Simulation summary

Compound; Symmetry; Case; experiment; Functional; Calculated band gap [eV]
VGe₂; I4/mmm; -; -; HISS+SOC; 0.00
Mg2Y6Ga3Si; I4mm; -2.4% biaxial strain in the (001) plane; -; HISS; 0.00
Ti₃Pd₅; P4/mmm; +3% isotropic strain within the (001) plane; -; hybrid DFT (HSE06); 0.00
Pt₆Zn₂N; Fm-3m; -; -; r²SCAN-L; 0.00
BaFe₂PAs; I4mm; -; -; WC; 0.00
TeO₃; Pnnm; -; TeO3 (R-3c): band gap = 3.1 eV (reanalysis of a published diffuse reflectance spectrum); DD-PBE0+SOC; 3.18
Cd₂N₂Se₃S₃; P1; -; -; HSE06+D3(BJ); 0.00
Hf2Ta2CN3; P3m1; on the lattice of Hf2Zr2CN3; -; HISS; 0.00
Sc4Se3SCl4; Fmm2; -; -; HSE06+D3(BJ); 2.31
RbHS; P2₁/m; -; -; hybrid DFT (HSE06); 4.24
chalcostibite CuSbS₂; -; -1.5% isotropic strain within the (001) plane; unstrained CuSbS2 (Pnma): band gap = 1.5 eV; TM; 0.87
CaMgVI₆; P312; -; -; vdW-DF-cx; 1.30
Pb₂Zn₄S₅Se; R3m; in the Hg₂Zn₄S₅Se lattice; -; SCAN0; 2.27
Al4PAs3; Pmm2; -4.5% uniaxial strain along [001]; -; GW (G0W0@r²SCAN); 1.86
RbPt₂Se₃; R-3m; -; -; hybrid DFT (HSE06); 1.72
Ca4TeSI2; P2/m; on the lattice of Ba4TeSI2; -; r²SCAN+SOC; 0.00
MgSiF₆; Fm-3m; -; -; DSH+SOC; 15.01
BeZn₄Se₅; I-4m2; -; -; PBEsol0+SOC; 3.16
In₃AlP₄; Pm; -; In3AlP4 (alloy, P63mc): band gap = 2.05 eV (nanostructure, 300 K, cathodoluminescence); DFT (r2SCAN); 1.60
Sr₂Ag₂PSb; Amm2; -; -; MS-B86bl; 0.00
YCuSi; P4/nmm; -; -; DFT (r2SCAN); 0.00
HgZn₃SeTe₃; Amm2; -; -; HISS; 1.22
Sr₂Ag₂AsPO₈; Amm2; under uniaxial strain of -2% in the [010] direction; -; DFT (r2SCAN); 2.13
Al₃AsSb₂; I-4m2; uniaxial strain ∥ [001]: +3%, transverse dimensions constant; -; DFT (PBEsol); 0.77
Cs2Rb2Br3I; Cmmm; -; -; r²SCAN+D3(BJ)-ATM; 4.52
NbPt; P4/mmm; -; NbPt (phase not stated): band gap = 0 eV (a metal, no gap); MS2; 0.00
YAgSSe; Cmm2; -; -; DD-r²SCANH; 2.11
HgN6; C2; on the lattice of ZnN6; -; HISS+SOC; 4.04
SrPbO3; C2/m; -; SrPbO3 (Pnma): band gap = 1.76 eV (optical); DSH; 3.05
TaNb₂Au₆Pb₃; Cmmm; in the TaNb₂Au₆Ga₃ lattice; -; HSEsol; 0.00
MgCdZn₂TeSe₃; Cm; -; -; DFT (r2SCAN); 1.73
Au₂ZnSnS₄; I-42m; -; -; DFT (LDA); 0.00